{"formula": "NaCl-type hafnium(IV) carbide", "case": "-0.5% biaxial strain parallel to (110)", "xc": "PET-OMat-S (machine-learned potential)", "volume per atom [A^3/atom]": 12.4}
{"formula": "cubic sodium monosulfide", "case": "-1.5% biaxial strain parallel to (110)", "xc": "GGA-PBEsol", "volume per atom [A^3/atom]": 22.4, "lab value": "unstrained Na2S (Fm-3m): volume 23.39 Å³/atom (diffraction)"}
{"formula": "rock salt hafnium(III) nitride", "sg": "Fm-3m", "case": "+1.2% biaxial strain parallel to (110)", "xc": "GGA-PBEsol", "volume per atom [A^3/atom]": 11.6, "lab value": "unstrained HfN (Fm-3m): volume 11.53 Å³/atom (diffraction)"}
{"formula": "InB3N4", "sg": "P-43m", "xc": "GFN1-xTB (tight binding)", "volume per atom [A^3/atom]": 8.2}